crystal	symmetry	case	method	remark	result	experimental value
Na2S3	Cmc21	-	DFT (LDA)	doubtful	electron band mass 0.52 m_0	-
Cr3Si-type Nb3Si	-	-	DFT (LDA)	-	average volume per atom 15.9 Å³/atom	Nb3Si (Pm-3m): volume 18.79 Å³/atom (diffraction)
PdTeSe	P3m1	(11-20) surface, 7.8 Å film	rev-vdW-DF2	-	work function Φ 4.91 eV	-
CHfNNb	R3m	neutral O at an interstitial site, 28-site supercell	DFT-r2SCAN	-	maximum displacement of a host atom from its unrelaxed position 0.312 angstrom	-
MgNSe3	-	sheet	DFT (LDA)	-	electron affinity 5.59 eV	-
InGa2Se3	-	sheet	DFT-PBEsol	-	mixing enthalpy ΔH_mix with respect to GaSe and InSe in the same 2D structure 7.830 meV atom⁻¹	-
Ba2O6PbZr	I4/m	-	PBEsol0	doubtful: it includes the strain energy of another functional's geometry	enthalpy of mixing ΔH_mix from the I4/mcm end members BaPbO3 and BaZrO3 -12.75 meV atom⁻¹	-
AgCo2Ta	P4/mmm	-	optB86b-vdW	-	electronic DOS in a window of about ±0.4 eV centered on the Fermi energy 0.410 states/eV per atom	-
GeSSn2Te2(11-20) surface	P3m1	film thickness 4.2 Å	DFT-PBE	-	ionization potential 4.72 eV	-
CN2V3	P-3m1	neutral vacancy on the vanadium sublattice (next to 6 N), 24-site supercell	DFT-PBEsol	-	electronic DOS in a window of about ±0.4 eV centered on the Fermi energy 0.646 states/eV per atom	-
Ge3N8Si3	Pm	C substituting for N (site 1 of 8), 6.25% C doping	DFT-PBEsol	-	unit-cell parameter a 7.924 angstrom; lattice parameter b 3.003 angstrom; unit-cell edge length c 7.950 angstrom; average of the 3 shortest interatomic distances from the doping site 1.846 angstrom; relative change in volume per atom 1.387 %	-
MgO3Si	C2/m	neutral vacancy on the O sublattice (next to 3 Si), 30-atom simulation cell, with respect to the elemental phases	SevenNet-0 (machine-learned potential)	-	defect formation enthalpy ΔHf 6.90 eV	-
SiSn	F-43m	(110) surface, 4.3 Å film, hydrogen-capped	HSE06@PBE	-	computed VBM–CBM gap 2.55 eV	-
Co3GeNiSi3	R3	Ga substituting for Ge, substitution level 1/4	vdW-DF-cx	-	electronic DOS in a window of about ±0.4 eV centered on the Fermi energy 0.326 states/eV per atom	-
AlN4ScY2	R3m	neutral vacancy on the Sc sublattice, 32-atom simulation cell, with respect to the elemental phases	SevenNet-0 (machine-learned potential)	-	defect formation enthalpy ΔHf 8.09 eV	-
Fe2HfW(110) surface	P4/mmm	film thickness 8.5 Å	MACE-MPA-0 (machine-learned potential)	-	surface energy per unit area 2.15 J/m^2	-
CdO(001) surface	Fm-3m	film thickness 4.7 Å	SevenNet-0 (machine-learned potential)	-	surface energy per unit area 0.52 J/m^2	CdO (Fm-3m): mean surface energy 0.5 J/m² (rough surface enthalpy from heat of dissolution of powder, heat of solution calorimetry)
InLuPd	P-62m	Sn substituting for In, 11.1% Sn doping	r2SCAN+SOC	-	electronic DOS in a window of about ±0.4 eV centered on the Fermi energy 0.504 states/eV per atom	-
Ge3Si	P-4m2	neutral Cu at an interstitial site, 32-site supercell	DFT-r2SCAN	-	maximum displacement of a host atom from its unrelaxed position 0.051 angstrom	-
Mo3Re	P4/mmm	-	DFT (LDA)	-	electronic DOS in a window of about ±0.4 eV centered on the Fermi energy 0.835 states/eV per atom; arithmetic mean of the Voigt and Reuss shear moduli 135.8 GPa; E_VRH 357.6 GPa; elastic modulus C11 501.0 GPa; elastic modulus C12 242.4 GPa; elastic modulus C13 228.0 GPa	-
TiNbO4	I-4m2	Zr substituting for Ti, 1 in 5	DFT-PBEsol	-	unit-cell parameter a 3.917 angstrom; unit-cell edge length c 9.730 angstrom; average of the 6 shortest interatomic distances from the doping site 2.083 angstrom; relative change in volume per atom 2.558 %	-
Al3Co3NbTi	R-3m	Mn substituting for Co, substitution level 1/12	DFT-PBEsol	-	substitutional energy 0.34 eV	-
L10 CuNi(110) surface	-	film thickness 14.0 Å	WC	-	work function Φ 4.87 eV	-
Cl2HfN2Zr	C2/m	two-dimensional (2D) nanosheet, layer count 1	PET-OMat-S+D3(BJ) (machine-learned potential)	-	formation energy -2.05 eV/atom	-